Simulation summary

Y2HfGeO7 (Cm, no. 8) by DFT (PBEsol) => lattice constant a 6.871 Å, lattice constant b 9.252 Å, lattice constant c 5.287 Å, density 5.448 g/cm³, mean distance to the nearest neighbour 1.918 Å, β of the conventional cell 101.2 °
Co2Ni5 (Immm, no. 71) by PET-OMat-S (machine-learned potential) => lowest optical phonon at the zone centre (negative if imaginary) 92.38 cm⁻¹
ZrTa3Nb4N8 (P3m1, no. 156), at 12 gigapascals by MS2 => density of states within about 0.4 eV of the Fermi level 0.214 states/eV per atom
ZrN (Fm-3m), at 10 GPa by DFT (PBEsol) => volume 11.4 Å³/atom; vs lab value: ZrN (Fm-3m) at ambient pressure: volume 11.99 Å³/atom (diffraction)
CaHgH3 (R3c) by DFT (PBEsol) => calculated band gap 0.00 eV
NbWMo2S8 (P-6m2, no. 187), at 1 gigapascals by DFT-LDA => calculated band gap 0.00 eV
ordered Ga0.5Al0.5N (Pm, no. 6) by DFT-LDA => density 4.885 g/cm³, mean distance to the nearest neighbour 1.887 Å, lattice constant a 5.046 Å, lattice constant b 3.115 Å, lattice constant c 10.79 Å, β of the conventional cell 90.00 °
B11 ZrAg (P4/nmm, no. 129), -1.5% equibiaxial strain in (100), other strain components zero by PET-OMAD-S (machine-learned potential) (remark: without LO-TO splitting) => top optical phonon 221 cm-1
Pb3S2Se (I4/mmm, no. 139), +1% (001) biaxial strain by PET-OMat-S (machine-learned potential) => energy relative to the unstrained cell 2.204 meV/atom, mean in-plane stress, positive in tension 1.228 GPa
HfWMoC2 (R3m, no. 160) by PET-OMat-S (machine-learned potential) => bulk modulus 229 GPa
Ga2AlN3 (P3m1, no. 156), at 16 gigapascals by DFT (PBEsol) => change in volume -6.878 %
Hf2ZrTi2N5 (Imm2, no. 44) by PW91 => density of states within about 0.2 eV of the Fermi level 0.392 states/eV per atom
ZrTaCu2 (P4mm, no. 99), at 2 gigapascals by r2SCAN meta-GGA => calculated band gap 0.00 eV
SnGeSeTe, sheet, +3% uniaxial strain along a shortest lattice vector, other dimensions held by DFT-LDA (remark: doubtful) => electron affinity 4.36 eV
Pb2ZnSe3 (P-3m1, no. 164) by PET-MAD-S 1.6 (machine-learned potential) => elastic constant C11 64.71 GPa, elastic constant C12 59.32 GPa, elastic constant C13 44.08 GPa, elastic constant C33 93.39 GPa, elastic constant C44 23.30 GPa
K2NiF4-type Ba2RuO4 (I4/mmm) by DFT (PBE) => density of states within about 0.2 eV of the Fermi level 0.497 states/eV per atom, largest spin moment on one atom 1.025 μB